Formula & Space group & System & Theory & Remark & Calculated smallest direct band-gap energy E$_g$,dir [eV] & measured \\
\hline
CaMg$_2$Bi$_2$ & P$\bar{3}$m1 & - & vdW-DF-cx & - & 0.59 & - \\
spinel CdFe2O4 & Fd-3m & on the r2SCAN+U structure & G0W0 from r²SCAN & - & 2.84 & CdFe2O4 (alloy, Fd-3m): smallest direct gap 2.1 eV (film, 130 nm, optical absorption) \\
neodymium zirconate (Nd$_2$Zr$_2$O$_7$) & Fd$\bar{3}$m & - & r²SCANh & 4f levels left out & 5.01 & - \\
HoNiSb & F-43m & - & HSEsol & 4f levels left out & 1.60 & - \\